According to r2SCAN+D3, SrHI3O9 in P21/c has a lattice constant a of 7.045 Å, a lattice constant b of 15.909 Å, a lattice constant c of 7.321 Å and a cell angle β of 93.51 degrees.
According to PBE+D3, MnGeP2 in I-42d (remark: D3 may have made this false) has a lattice constant a of 5.467 Å and a lattice constant c of 10.371 Å.
According to HSE06+D3, MnWO4 in P2/c (remark: D3 may have made this false; in its own antiferromagnetic order) has a net moment of 0.00 μB/atom.
According to r2SCAN meta-GGA, CdI2-type magnesium iodide has a volume of 36.2 Å³/atom. As measured, it has a volume of 34.18 Å³/atom (150 K, diffraction).
According to vdW-DF-cx, InNbO4 in P2/c has a volume of 12.1 Å³/atom. Experimentally, it has a volume of 11.96 Å³/atom (diffraction).
At the HSE06, corrected for spin-orbit coupling level, Heusler Ni2VSn in Fm-3m shows an energy of formation of -0.30 eV/atom.
According to r2SCAN+rVV10, CsIO3 in R3m has an energy of formation of -1.09 eV/atom. Experimentally, CsIO3 (phase not stated) has a formation enthalpy of -526.3 kJ/mol (298 K).
At the PBE0 level, FeSi-type OsSi in P213 shows an energy of formation of -0.55 eV/atom. As measured, it has a formation enthalpy of -65.2 kJ/mol (298 K).
According to DFT (PBEsol), rock salt lanthanum monosulfide in Fm-3m has an isotropic shear modulus of 42.4 GPa, an isotropic Young's modulus of 110 GPa, an isotropic Poisson's ratio of 0.297, an elastic constant C11 of 220 GPa, an elastic constant C12 of 25.5 GPa and an elastic constant C13 of 25.5 GPa.
According to BEEF-vdW, tetragonal cesium superoxide in I4/mmm has a calculated band gap of 0.00 eV.
According to PET-MAD, Reuss's bound at 300 K, on a structure that the potential relaxed and DFT didn't, cubic aluminum phosphide has a bulk modulus of 78 GPa. When it is measured, the bulk modulus is 95 GPa.
According to BEEF-vdW, brownmillerite-type Sr2Co2O5 in Ima2 has an energy of formation of -1.87 eV/atom.
According to PBE0, rock salt silver chloride has a bulk modulus of 43 GPa. In the lab, it shows a bulk modulus of 44 GPa (adiabatic).
At the PBE+D3 level, tantalum pentachloride (TaCl5) in C2/m shows a lattice constant a of 18.494 Å, a lattice constant b of 17.908 Å, a lattice constant c of 5.876 Å and a cell angle β of 90.57 degrees.
At the rVV10 level, c-boron nitride shows a bulk modulus of 361 GPa. Experimentally, it has a bulk modulus of 395 GPa (zinc blende, single crystal, 295 K, x-ray diffraction in diamond anvil cell).
According to r2SCAN+rVV10, hexagonal cadmium sulfide (remark: the highest polar mode's) has a TO phonon at Γ of 238 cm⁻¹. In experiments on CdS (P63mc), the zone-centre TO phonon is 30 meV (wurtzite, 4 K).
At the HISS level, platinum diselenide (PtSe2) in P-3m1 (geometry optimized at the r²SCAN+rVV10 level) shows a calculated least direct gap of 1.05 eV.
According to vdW-DF2, β-GaS in P63/mmc has an energy of formation of -0.69 eV/atom. Experiment gives GaS (P63/mmc) a formation enthalpy of -194.1 kJ/mol (298 K).
At the OFR2 level, YbAgGe in P-62m shows an isotropic shear modulus of 37.3 GPa, an isotropic Young's modulus of 97.1 GPa, an isotropic Poisson's ratio of 0.301, an elastic constant C11 of 120 GPa, an elastic constant C12 of 53.1 GPa and an elastic constant C13 of 68.1 GPa. As measured, it has a C11 of 61.8 GPa (ZrNiAl type, single crystal, 4.2 K, ultrasonic phase comparison).
At the vdW-DF3-opt2 level, Ti2AlC MAX phase shows an energy of formation of -0.76 eV/atom.
At the BEEF-vdW level, Cr5Ge3 in I4/mcm shows a volume of 13.4 Å³/atom.
According to MS2, sellaite (magnesium fluoride) has an isotropic shear modulus of 53.9 GPa, an isotropic Young's modulus of 138 GPa, an isotropic Poisson's ratio of 0.280, an elastic constant C11 of 141 GPa, an elastic constant C12 of 94.2 GPa and an elastic constant C13 of 66.1 GPa. Experimentally, it has a shear modulus of 53.9 GPa, a Young's modulus of 110 GPa, a Poisson's ratio of 0.269, a C11 of 140.2 GPa (sellaite, single crystal), a C12 of 90.03 GPa (single crystal, 300 K) and a C13 of 62 GPa (single crystal).
At the optB86b-vdW level, RhGa3 in P42/mnm shows an energy of formation of -0.40 eV/atom. Experiment gives RhGa3 (P42/mnm) a formation enthalpy of -179 kJ/mol, or -0.465 eV per atom (by direct synthesis calorimetry).
At the revPBE+D3 level, rock salt europium sulfide in Fm-3m shows a lattice constant a of 5.747 Å. In experiments on it, a = 5.957 Å (NaCl type (B1)).